Computed values

According to DFT (r2SCAN), Si2Sn3 in R-3m (-2% biaxial strain in the (0001) plane) has a volume of 28 A^3/atom.
According to DFT (r2SCAN), CaYSe2 in R-3m (+3% biaxial strain in the (0001) plane) has a volume of 26 A^3/atom.
At the EAM (force field) level, NiTi in P31m (at 2 GPa) (remark: doubtful) shows a volume of 14 A^3/atom. As measured, NiTi (P21/m) at ambient pressure has a volume of 13.70 Å³/atom (diffraction).
At the PET-OMAD-S (machine-learned potential) level, Hf3P4Sc in P3m1 shows a volume of 18 A^3/atom.
According to DFT-PBEsol, L10 MnPt has a volume of 14 A^3/atom. When MnPt (P4/mmm) is measured, the volume is 13.79 Å³/atom (diffraction).
At the PET-MAD-S 1.6 (machine-learned potential) level, O6P2Ra in P-31m shows a volume of 12 A^3/atom.
At the PET-OMAD-S (machine-learned potential) level, Pb5S2Te3 in R-3m shows a volume of 30 A^3/atom.
According to DFT-PBEsol, ScTa5 in P-62m (at 1 GPa) has a volume of 18 A^3/atom.
At the hybrid DFT (HSE06) level, CoGaNi2 in P4/mmm (-3% biaxial strain in the (001) plane) shows a volume of 11 A^3/atom.
According to DFT (r2SCAN), Nb2PdTa8 in C2/m (-1.6% uniaxial strain along [010]) has a volume of 18 A^3/atom.
According to hybrid DFT (HSE06), Sc6C in P-31m has a volume of 22 A^3/atom.
At the DFT (r2SCAN) level, Ga2IrNi3Re2 in P-4m2 shows a volume of 13 A^3/atom.
According to DFT-PBEsol, Bi10La6NbTi in P-31m (-0.5% biaxial strain in the (0001) plane) has a volume of 28 A^3/atom.
At the DFT-PBEsol level, CrSi6Ti2 in C222 shows a volume of 13 A^3/atom.
According to DFT (r2SCAN), BaF5Pd in Immm (+0.5% biaxial strain in the (001) plane) has a volume of 19 A^3/atom.
At the DFT-PBEsol level, NbWRuNi5 in Pmm2 shows a volume of 12 A^3/atom.